{"compound": "ScZrCo₂", "space_group": "Fm3̄m, no. 225", "method": "r2SCAN meta-GGA", "calculated E_gap [eV]": 0.00}
{"compound": "Tl₂Au₂P₂Se₆", "space_group": "C2/m, no. 12", "method": "HSE06 hybrid DFT", "calculated E_gap [eV]": 1.61}
{"compound": "WB₃P₅", "space_group": "R3m, no. 160", "method": "r2SCAN meta-GGA", "calculated E_gap [eV]": 0.80}
{"compound": "Co₆Ni", "space_group": "R3̄, no. 148", "method": "r2SCAN meta-GGA", "calculated E_gap [eV]": 0.00}
{"compound": "stannite Cu2ZnSiTe4", "space_group": "I-42m", "method": "HSE06 hybrid DFT", "calculated E_gap [eV]": 1.02, "lab value": "band gap 1.47 eV (stannite, 300 K, direct)"}
{"compound": "ScTi₃N₅", "space_group": "Cm, no. 8", "method": "HSE06 hybrid DFT", "calculated E_gap [eV]": 2.12}
{"compound": "potassium hexafluorovanadate(V) (KVF₆)", "space_group": "Fm3̄m, no. 225", "method": "GW (G₀W₀@r²SCAN)", "calculated E_gap [eV]": 7.60}
{"compound": "Pd₂Se₃", "space_group": "Pmmn, no. 59", "method": "r²SCAN+rVV10", "calculated E_gap [eV]": 0.00}
{"compound": "Li₂V₃F₈", "space_group": "F222, no. 22", "method": "r²SCAN+rVV10", "calculated E_gap [eV]": 2.36}
{"compound": "Ba2MgH6", "space_group": "P-3m1", "method": "HSE06 hybrid DFT", "calculated E_gap [eV]": 3.88}
{"compound": "MgZnBe₄N₄", "space_group": "R3m, no. 160", "method": "an optimally tuned hybrid with spin-orbit coupling", "calculated E_gap [eV]": 3.94}
{"compound": "Li₂SrO₂", "space_group": "P3̄m1, no. 164", "method": "r2SCAN meta-GGA", "calculated E_gap [eV]": 4.81}
{"compound": "CdScRe₃N₆", "space_group": "R3, no. 146", "method": "DFT (PBE)", "calculated E_gap [eV]": 0.00}
{"compound": "Sc3Ga", "space_group": "Pm-3m", "method": "DFT (PBE)", "calculated E_gap [eV]": 0.00}
{"compound": "Pd3BrCl5", "space_group": "P-1", "method": "r²SCAN+rVV10", "calculated E_gap [eV]": 0.77}
{"compound": "Li2Hg2S3", "space_group": "I213", "method": "HSE06+D3", "calculated E_gap [eV]": 2.19}
{"compound": "TlSe-type thallium indium ditelluride", "method": "HSE06 hybrid DFT", "calculated E_gap [eV]": 1.15, "lab value": "band gap 0.86 eV (indirect)"}
{"compound": "LiSiON", "space_group": "R3m, no. 160", "method": "HSE06 hybrid DFT", "calculated E_gap [eV]": 5.81}
{"compound": "CuSbTeSe", "space_group": "P3m1, no. 156", "method": "HSE06+D3", "calculated E_gap [eV]": 1.06}
{"compound": "CuO", "space_group": "I4/mmm", "method": "HSE06 hybrid DFT", "calculated E_gap [eV]": 3.01}
{"compound": "TlPrHgTe₃", "space_group": "R3m, no. 160", "method": "HSE06 hybrid DFT", "remark": "4f levels left out", "calculated E_gap [eV]": 1.08}
{"compound": "CuCr₃O₆", "space_group": "R3, no. 146", "method": "r²SCAN+U", "calculated E_gap [eV]": 0.64}
{"compound": "NaBe₂F₅", "space_group": "Cm, no. 8", "method": "HSE06 hybrid DFT", "calculated E_gap [eV]": 8.75}
{"compound": "AlThTe3", "space_group": "R-3", "method": "HSE06 hybrid DFT", "calculated E_gap [eV]": 1.24}
{"compound": "CsBeAlAs₂", "space_group": "I4̄m2, no. 119", "method": "r²SCAN+rVV10", "calculated E_gap [eV]": 1.31}
{"compound": "HBrO", "space_group": "Pnma, no. 62", "method": "optB86b-vdW", "calculated E_gap [eV]": 1.53}
{"compound": "NaInTe₂", "space_group": "I4/mcm, no. 140", "method": "HSE06 with spin-orbit coupling", "calculated E_gap [eV]": 1.28}
{"compound": "MnNiAs", "space_group": "P6₃mc, no. 186", "method": "DFT (PBE)", "calculated E_gap [eV]": 0.00}
{"compound": "lithium iodide (LiI)", "space_group": "P3m1, no. 156", "method": "HSE06 hybrid DFT", "calculated E_gap [eV]": 4.23, "lab value": "LiI (NaCl structure, Fm-3m): band gap 6.1 eV"}
{"compound": "CsCu2Cl3", "space_group": "Cmcm", "method": "HSEsol", "calculated E_gap [eV]": 3.57, "lab value": "CsCu2Cl3 (Cmcm): optical gap 4.33 eV (film, 90 K, optical absorption)"}
{"compound": "Mg₂PbP₂", "space_group": "P3̄m1, no. 164", "method": "r²SCAN+rVV10", "calculated E_gap [eV]": 0.71}
{"compound": "RbNaGa₂Te₄", "space_group": "C222, no. 21", "method": "HSEsol", "calculated E_gap [eV]": 0.99}